Compound & Symmetry & Case & lab value & Method & Remark & Result \\
\hline
rhombohedral bismuth telluride & - & -1.5% uniaxial strain along [11-20] & unstrained Bi2Te3 (tetradymite, R-3m): highest zone-centre phonon = 134 cm⁻¹ (Raman spectroscopy) & SevenNet-l3i5+D3(BJ) (machine-learned potential) & without LO-TO splitting & highest zone-center phonon 140 cm-1 \\
zirconium vanadium tin germanide Zr$_4$V$_4$Sn$_3$Ge & I4mm & - & - & PBEsol & - & density 7.499 g/cm³; mean distance to the nearest neighbour 2.691 Å; lattice constant a 5.403 Å; lattice constant c 15.13 Å; mean distance from Sn to its 9 nearest neighbours 2.800 Å; mean distance from Ge to its 9 nearest neighbours 2.721 Å \\
LaZnPO & R$\bar{3}$m & - & - & r2SCAN+D3(BJ) & - & formation energy -2.11 eV/atom \\
BeZnSeTe & Pmm2 & +1.2% uniaxial strain along [001] & - & r2SCAN & - & energy relative to the unstrained cell 0.661 meV/atom; uniaxial stress, positive in tension 0.813 GPa \\
Ru-Ir compound Ru$_2$Ir & P$\bar{6}$m2 & - & - & LDA & - & theoretical band gap 0.00 eV \\
InAl2NP2 & P3m1 & at 4 GPa & - & PBE0 & - & theoretical band gap 1.66 eV \\
Ta3Nb3CN2 & P3m1 & - & - & r2SCAN & - & resistivity at 300 K 30.6 μΩ cm \\
barium magnesium cadmium antimonide Ba$_2$MgCd$_3$Sb$_4$ & C222 & - & - & TASK & - & theoretical band gap 0.48 eV \\
magnesium cadmium zinc sulfide MgCdZnS$_3$ & Cm & - & - & mTASK & - & theoretical band gap 4.12 eV \\
magnesium zinc arsenide Mg$_2$ZnAs$_2$ & P3m1 & -2.25% biaxial strain in the (0001) plane & - & HSE06 & - & theoretical smallest direct gap 1.718 eV \\
V-Nb compound VNb$_3$ & P4/mmm & - & - & MACE-MPA-0 (machine-learned potential) & - & volume 17.1 Å³/atom \\
Ag$_2$HgGeTe$_4$ & I$\bar{4}$2m & - & - & MACE-MPA-0 (machine-learned potential) & - & shear modulus (Hill average) 11.00 GPa; Young's modulus (Hill average) 29.77 GPa; elastic constant C11 43.89 GPa; elastic constant C12 28.69 GPa; elastic constant C13 29.37 GPa; elastic constant C33 40.91 GPa \\
Cd2Zn4SeS5 & P1 & +3% uniaxial strain along [001], other dimensions held & - & PBEsol+D3 & - & theoretical band gap 1.59 eV \\
Cr2O3 & R-3c & - & - & PBEsol & not the ground state & lowest optical phonon at the zone centre (negative if imaginary) 235.8 cm⁻¹ \\
Y2ScGaN4 & Pmmm & on the lattice of Y2ScInN4 & - & PBEsol & - & theoretical band gap 0.33 eV \\
Sr-La-Hg compound SrLa$_2$Hg$_3$ & P4/mmm & +3% shear strain between [100] and [001] & - & PBEsol & - & lowest optical phonon at the zone centre (negative if imaginary) 39.40 cm⁻¹ \\
CsRbLi$_4$BiSb & Pmm2 & - & - & PET-OMat-S (machine-learned potential) & - & lowest optical phonon at the zone centre (negative if imaginary) 32.51 cm⁻¹ \\
silicon carbide & P$\bar{6}$m2 & -1% uniaxial strain along [0001] & unstrained SiC (27-layer polytype, R3m): volume = 10.34 Å³/atom (diffraction) & GFN1-xTB (tight binding) & - & volume 15.8 Å³/atom \\
zinc gallium tin nitride ZnGa$_2$SnN$_4$ & Pmm2 & - & - & PBE0 & - & theoretical smallest direct gap 1.812 eV \\
Ba-Ir-Co compound BaIr$_2$Co & R3m & - & - & PBEsol & - & volume 22.1 Å³/atom \\
potassium aluminum silicide KAlSi & P6$_3$/mmc & - & - & PBEsol & - & electron effective mass 0.34 m_e \\
europium silver arsenide Eu$_4$AgAs & Cmmm & - & - & HISS & - & theoretical band gap 0.00 eV \\
Ga2AlAsSb2 & Imm2 & - & - & WC & - & formation energy -0.21 eV/atom \\
Na$_2$LiPO$_4$ & I$\bar{4}$2m & - & - & r2SCAN & - & lowest optical phonon at the zone centre (negative if imaginary) 132.4 cm⁻¹; mean electronic relative permittivity 2.266; long-wavelength refractive index (mean over directions) 1.505; birefringence (extraordinary less ordinary index) -0.007 \\
MgZn2O3 & P-3m1 & - & MgZn2O3 (alloy, P63mc): band gap = 3.99 eV (film, optical transmission) & r2SCAN50 & - & theoretical band gap 7.28 eV \\
silver aluminum tin sulfide AgAlSnS$_4$ & I$\bar{4}$ & -0.8% biaxial strain in the (001) plane & - & PBEsol & - & lowest optical phonon at the zone centre (negative if imaginary) 58.39 cm⁻¹; mean electronic relative permittivity 6.858; long-wavelength refractive index (mean over directions) 2.619; birefringence (extraordinary less ordinary index) -0.023 \\
Rb2LuScS4 & P2/m & - & - & optB88-vdW & - & volume 25.1 Å³/atom \\
Pd-Cu compound PdCu$_2$ & C2/m & +2.4% uniaxial strain along [100] & - & r2SCAN & - & volume 12.8 Å³/atom \\
chromium tantalum carbide Cr$_2$Ta$_2$C$_3$ & C2/m & +1% biaxial strain in the (010) plane & - & LDA & - & theoretical band gap 0.00 eV \\
indium phosphide & - & - & a = 5.869 Å (cubic), density = 4810 kg/m³, or 4.81 g/cm³ (zincblende, 298 K) & r2SCAN & - & lattice constant a 5.905 Å; density 4.704 g/cm³; mean distance to the nearest neighbour 2.557 Å; shortest distance from P to its first shell of neighbours 2.557 Å; longest distance from P to its first shell of neighbours 2.557 Å \\
Pd-Au-In compound PdAu$_2$In$_4$ & R$\bar{3}$m & - & - & TM & - & density of states within about 0.2 eV of the Fermi level 0.375 states/eV per atom \\
magnesium nickel silicide MgNi$_2$Si$_2$ & I4/mmm & - & - & PET-OMat-S (machine-learned potential) & - & elastic constant C44 14.03 GPa; Poisson's ratio (Hill average) 0.411; longitudinal speed of sound in a polycrystal 5.751 km/s; transverse speed of sound in a polycrystal 2.238 km/s; elastic Debye temperature 312.1 K \\